DFT results

Within PBE+D3(BJ), zinc-blende gallium arsenide (F4̄3m, no. 216) is found to have a volume of 23.2 Å³/atom. Experiment gives GaAs (F-43m) a volume of 22.59 Å³/atom (diffraction).

Within GGA-PBEsol, B₄LiNa₃O₈ (P1, no. 1) is found to have a volume of 12.2 Å³/atom.

MnP (manganese phosphide) (Pnma, no. 62) was studied in CHGNet 0.3.0 (machine-learned potential), where its volume equals 11.9 Å³/atom. In experiments on it, the volume is 12.34 Å³/atom (diffraction).

Within MACE-MPA-0+D3(BJ) (machine-learned potential), Ga₂SeTe (P3m1, no. 156) is found to have a volume of 26.9 Å³/atom.

Within PET-OMAD-S+D3(BJ) (machine-learned potential), Li3Sb (Immm) is found to have a volume of 15.7 Å³/atom. Experimentally, Li3Sb (Fm-3m) has a volume of 17.64 Å³/atom (diffraction).

K2Bi3Pb (R-3m) was studied in PET-OMat-S (machine-learned potential), where its volume equals 36.9 Å³/atom.

Within GGA-PBE, ScAlO₃ (scandium aluminate) (R3c, no. 161) is found to have a volume of 10.0 Å³/atom. In the lab, ScAlO3 (Pnma) shows a volume of 9.30 Å³/atom (diffraction).

Mg₄O₅Zn (Immm, no. 71) was studied in MACE-MPA-0 (machine-learned potential), where its volume equals 9.7 Å³/atom.

SbBr₃ (antimony tribromide) (C2/m, no. 12) was studied in PET-OMat-S+D3(BJ) (machine-learned potential), where its volume equals 33.9 Å³/atom. In the lab, SbBr3 (P212121) shows a volume of 34.39 Å³/atom (diffraction).

Within PET-MAD-S 1.6 (machine-learned potential), rosiaite-type calcium metaantimonate is found to have a volume of 13.4 Å³/atom. As measured, CaSb2O6 (P-31m) has a volume of 13.27 Å³/atom (294 K, diffraction).

Cu₃S₂Se₂Ta (Cmm2, no. 35) was studied in r²SCAN, where its volume equals 21.7 Å³/atom.

HfSiO₄ (hafnium silicate) (I4₁/amd, no. 141) was studied in SevenNet-0+D3(BJ) (machine-learned potential), where its volume equals 10.8 Å³/atom. As measured, HfSiO4 (I41/amd) has a volume of 10.73 Å³/atom (diffraction).